Formula & Space group & System & Functional & Remark & Atomic volume [Å³/atom] & measured \\
\hline
PbSeSn4Te4 & I4mm & - & DFT (r2SCAN) & - & 32.4 & - \\
cadmium stannate (Cd2SnO4) & Pbam & - & SevenNet-0 (machine-learned potential) & - & 13.3 & volume 12.51 Å³/atom (diffraction) \\
BiRb2Te4Y & P2/m & - & DFT (PBEsol) & - & 36.9 & - \\
NiPd4 & I4/mmm & [110] axis strained uniaxially by +2% & hybrid DFT (HSE06) & - & 14.5 & - \\
rock-salt ScN & Fm-3m & +4.5% uniaxial strain along [111] & DFT (PBEsol) & - & 11.5 & unstrained ScN (Fm-3m): volume 10.94 Å³/atom (diffraction) \\
AgPdZn & I4mm & - & r²SCAN-L & - & 15.6 & - \\
PtZn2Al & P63/mmc & - & r²SCAN+SOC & - & 15.4 & - \\
hexagonal diamond silicon & - & (11-20) plane strained biaxially by +1% & SCAN & - & 20.4 & unstrained Si (Fd-3m): volume 20.02 Å³/atom (300 K, diffraction) \\
AlCu3 & I4/mmm & - & DFT (LDA) & - & 11.6 & - \\
Si2TaZn & P4/mmm & - & DFT (r2SCAN) & - & 14.6 & - \\
TiPd2 & I4/mmm & +3% uniaxial strain along [100] & EAM (force field) & - & 16.3 & - \\
AgGaHf & P-6m2 & - & DFT (PBEsol) & - & 17.5 & - \\
half-Heusler PdSbSc & F-43m & (001) plane strained biaxially by +1.5% & DFT (LDA) & - & 20.4 & - \\
Au5SbSi & P4/mmm & - & vdW-DF2 & - & 22.0 & - \\
Nb3O8W & Pm-3m & [111] axis strained uniaxially by +1.6% & r²SCAN+SOC & - & 10.2 & - \\
Gd2La2N3O & Pm & - & hybrid DFT (HSE06) & - & 16.5 & - \\
MgSF & C2/m & - & DFT (r2SCAN) & - & 16.9 & - \\
Ba2CdO3 & Immm & - & DFT (r2SCAN) & - & 18.3 & - \\
HfSe2Te2Ti & P2/m & [010] axis strained uniaxially by +2% & optB88-vdW & - & 27.6 & - \\
NaGeP & R3m & - & PET-OMAD-S (machine-learned potential) & - & 21.4 & - \\
PbVO2H & P4/mmm & - & BLYP & not the ground state & 12.5 & - \\
MnGa2S4 & I-4 & -1.5% biaxial strain in the (001) plane & DFT (PBEsol) & - & 20.7 & unstrained MnGa2S4 (C2/c): volume 20.77 Å³/atom (diffraction) \\
Mg3AsCl3 & Pm-3m & - & r²SCAN+D3(BJ) & - & 20.7 & - \\
LaNaO4V & P4/nmm & [001] axis strained uniaxially by -1.5% & DFT (PBEsol) & not the ground state & 12.5 & - \\
BrK3O4 & I4/mmm & - & r²SCAN-L & - & 22.1 & - \\
AsMo6Si & Pm-3 & - & LAK & - & 15.3 & - \\
Ge3O8Sn & P2/m & - & r²SCAN+rVV10 & - & 9.9 & - \\
C3Nb3Zr & R3m & under 3 GPa pressure & N12 & - & 12.4 & - \\
Sr2ZnO2ClBr & I4mm & - & vdW-DF-C09 & - & 18.5 & - \\
α-GeSe & Pnma & +1% uniaxial strain along [010] & rVV10 & - & 25.1 & unstrained GeSe (Pnma): volume 22.57 Å³/atom (diffraction) \\
half-Heusler MgPtSb & - & - & DFT (LDA) & - & 20.1 & - \\
KRbNa2Cd2Te4 & C222 & - & PET-OMAD-S (machine-learned potential) & - & 33.1 & - \\